Computed values

Br2Cd, ultrathin sheet, uniaxially strained in-plane by +2%, normal to a shortest lattice vector by BLYP (remark: without LO-TO splitting) => maximum zone-center phonon frequency (no LO-TO splitting) 159 cm^-1
TiMo2S8 (space group C2/m) by GFN1-xTB (tight binding) (remark: without LO-TO splitting) => maximum zone-center phonon frequency (no LO-TO splitting) 419 cm^-1
Cu8Mo (space group I4/mmm) by DFT (PBEsol) (remark: without LO-TO splitting) => maximum zone-center phonon frequency (no LO-TO splitting) 267 cm^-1
S2Se3TeZn6 (space group Pm) by PET-MAD-S 1.6 (machine-learned potential) (remark: without LO-TO splitting) => maximum zone-center phonon frequency (no LO-TO splitting) 301 cm^-1
Fe2Ni3Pd5 (space group C2/m) by EAM (force field) (remark: without LO-TO splitting) => maximum zone-center phonon frequency (no LO-TO splitting) 241 cm^-1
phenanthrene (C14H10), 6 GPa by r2SCAN+D3(BJ) (remark: without LO-TO splitting) => maximum zone-center phonon frequency (no LO-TO splitting) 3280 cm^-1; vs experiment: C14H10 (P21) at ambient pressure: highest zone-centre phonon 3088 cm⁻¹ (295 K, Raman scattering)
Co2Hf3Ni3 (space group P-62m) by SevenNet-0 (machine-learned potential) (remark: doubtful: it relaxed to a cell whose proportions differ from the given one's by over 8%; without LO-TO splitting) => maximum zone-center phonon frequency (no LO-TO splitting) 260 cm^-1
NbMnAs (space group P-62m) by SevenNet-0 (machine-learned potential) (remark: not the ground state; without LO-TO splitting) => maximum zone-center phonon frequency (no LO-TO splitting) 258 cm^-1
AlGa2LuNi4 (space group R-3m) by SevenNet-0 (machine-learned potential) (remark: without LO-TO splitting) => maximum zone-center phonon frequency (no LO-TO splitting) 351 cm^-1
GeMg2O4 (space group Imma) by rigid-ion Morse (force field) (remark: without LO-TO splitting) => maximum zone-center phonon frequency (no LO-TO splitting) 887 cm^-1; vs experiment: GeMg2O4 (Fd-3m): highest zone-centre phonon 777 cm⁻¹ (powder, Raman)
MgAc2O4 (space group I4/mmm) by SevenNet-0 (machine-learned potential) (remark: without LO-TO splitting) => maximum zone-center phonon frequency (no LO-TO splitting) 570 cm^-1
FeMn4Ni4Ru3Sn4 (space group P-43m) by MACE-MPA-0 (machine-learned potential) (remark: without LO-TO splitting) => maximum zone-center phonon frequency (no LO-TO splitting) 228 cm^-1
As2GaIn2P (space group I-4m2) by DFT (PBEsol) (remark: without LO-TO splitting) => maximum zone-center phonon frequency (no LO-TO splitting) 312 cm^-1
N2TiZn (space group I41/amd) by DFT (PBEsol) (remark: without LO-TO splitting) => maximum zone-center phonon frequency (no LO-TO splitting) 528 cm^-1
CoNaP2V (space group I-4m2) by MACE-MPA-0 (machine-learned potential) (remark: without LO-TO splitting) => maximum zone-center phonon frequency (no LO-TO splitting) 318 cm^-1
LiO2I (space group P42/ncm) by rev-vdW-DF2 (remark: without LO-TO splitting) => maximum zone-center phonon frequency (no LO-TO splitting) 628 cm^-1
LaLi5 (space group F-43m) by PET-OMAD-S (machine-learned potential) (remark: without LO-TO splitting) => maximum zone-center phonon frequency (no LO-TO splitting) 390 cm^-1
Ba3Ir4NaTa4 (space group I4mm) by PET-MAD-S 1.6 (machine-learned potential) (remark: without LO-TO splitting) => maximum zone-center phonon frequency (no LO-TO splitting) 220 cm^-1
Ag3Ti4 (space group I4/mmm) by EAM (force field) (remark: without LO-TO splitting) => maximum zone-center phonon frequency (no LO-TO splitting) 256 cm^-1
CaCu2O3 (space group Cmmm) by MACE-MPA-0 (machine-learned potential) (remark: without LO-TO splitting) => maximum zone-center phonon frequency (no LO-TO splitting) 564 cm^-1
alpha-Mg2V2O7 (space group P21/c) by hybrid DFT (HSE06) (remark: without LO-TO splitting) => maximum zone-center phonon frequency (no LO-TO splitting) 1034 cm^-1
AgCu2Ir (space group P2/m) by DFT (LDA) (remark: without LO-TO splitting) => maximum zone-center phonon frequency (no LO-TO splitting) 268 cm^-1
FeIr2W (space group P4/mmm) by DFT (PBEsol) (remark: without LO-TO splitting) => maximum zone-center phonon frequency (no LO-TO splitting) 214 cm^-1
F8TaTl (space group Amm2) by PET-MAD-S 1.6 (machine-learned potential) (remark: without LO-TO splitting) => maximum zone-center phonon frequency (no LO-TO splitting) 709 cm^-1
C5H5ClIP (space group P21/m) by rVV10 (remark: without LO-TO splitting) => maximum zone-center phonon frequency (no LO-TO splitting) 3091 cm^-1
BeZnTe2 (space group P-4m2) by DFT (PBEsol) (remark: without LO-TO splitting) => maximum zone-center phonon frequency (no LO-TO splitting) 472 cm^-1
Bi2O6PbZn (space group R3) by MACE-MPA-0 (machine-learned potential) (remark: without LO-TO splitting) => maximum zone-center phonon frequency (no LO-TO splitting) 558 cm^-1
BLuPRu2 (space group Cmcm) by MACE-MPA-0 (machine-learned potential) (remark: without LO-TO splitting) => maximum zone-center phonon frequency (no LO-TO splitting) 852 cm^-1
Ag2CdS2Se2Si (space group C2) by DFT (PBEsol) (remark: without LO-TO splitting) => maximum zone-center phonon frequency (no LO-TO splitting) 486 cm^-1
Sc4Se3Ti (space group Cmmm) by PET-OMat-S (machine-learned potential) (remark: not the ground state; without LO-TO splitting) => maximum zone-center phonon frequency (no LO-TO splitting) 266 cm^-1
huanzalaite (MgO4W), +1.5% [100] uniaxial strain, lateral dimensions fixed by DFT (PBEsol) (remark: without LO-TO splitting) => maximum zone-center phonon frequency (no LO-TO splitting) 891 cm^-1; vs experiment: unstrained MgO4W (wolframite, P2/c): highest zone-centre phonon 916.8 cm⁻¹ (single crystal, Raman scattering)
Li2MgS4Sn (space group P-42m) by SOGGA (remark: without LO-TO splitting) => maximum zone-center phonon frequency (no LO-TO splitting) 401 cm^-1